Simulation summary

According to OFR2, VRh3 (space group Pm-3m) has a N(E) within ~0.2 eV of EF of 0.573 states/eV per atom and an avg. Fermi velocity vF of 4.951 10⁵ m/s.
According to PET-OMAD-S (machine-learned potential), BaAg3Pb (space group I4mm) has a ΔEf of -0.17 eV per atom.
According to PBEsol, Cd3Mg2STe4 (space group Imm2) has an atomic volume of 31.7 Å3/atom.
According to HSE06, LaNiGe (space group P4/nmm) has a N(E) within ~0.2 eV of EF of 0.566 states/eV per atom.
According to HSE06, AgGaSSe (space group #24) (with the lattice vectors of AgInSSe) has a calculated smallest direct gap of 1.477 eV. Measurements on AgGaSSe (alloy, I-42d) find a band gap of 2.33 eV (nanostructure, UV-vis absorption edge extrapolation).
According to r2SCAN+SOC, HfTaW2Si2 (space group Fmm2) has an atomic volume of 15.6 Å3/atom.
According to PBEsol, HfTi2Cu2NiAl3 (space group Amm2) has a lowest optical-branch frequency at the BZ center (negative for an imaginary mode) of 125.0 1/cm, an electron-phonon coupling strength λ of 0.236 and a conduction-electron mean free path at room temperature of 4.652 nm.
At the HSE06 level, Ti2IrSi5 (space group C222) (remark: doubtful: it includes the strain energy of another functional's geometry) shows a ΔEf of -0.53 eV per atom.
At the PBEsol level, zinc-blende ZnS (space group #216) shows a κl,avg (300 K) of 40.63 W m-1 K-1 and a directionally averaged lattice thermal conductivity at room temperature without isotope scattering of 47.44 W m-1 K-1. Experimentally, ZnS (F-43m) has a thermal conductivity of 26.6 W/(m K) (sphalerite).
According to vdW-DF3-opt2, RbBaCO3F (space group #187) (remark: doubtful) has a reciprocal of the direction-averaged inverse hole effective mass of 4.042 m_0.
At the WC level, Ca2Pt5AuAl4 (space group #65) (uniaxial strain ∥ [001]: +0.75%) (remark: doubtful) shows a N(E) within ~0.4 eV of EF of 0.317 states/eV per atom.
According to PET-OMAD-S (machine-learned potential), Na2Li2CaP2 (space group #166) has a G_VRH of 28.64 GPa, a Hill Young's modulus EH of 68.09 GPa, a stiffness matrix element C11 of 87.19 GPa, a stiffness matrix element C12 of 18.78 GPa, a stiffness matrix element C13 of 19.35 GPa and a stiffness matrix element C33 of 49.57 GPa.
According to DD-r2SCANH, Mg3GeTe4 (space group I-42m) has a calculated bandgap energy of 1.91 eV.
At the PET-MAD-S 1.6+D3(BJ) (machine-learned potential) level, K2YScTe4 (space group P2/m) shows a bulk modulus of 33 GPa.
At the LDA level, GaAl2PSb2 (space group #156) shows an atomic volume of 25.4 Å3/atom.
According to PBEsol, ordered Mg0.6Zn0.4S (space group #160) has a ΔEf of -1.17 eV per atom.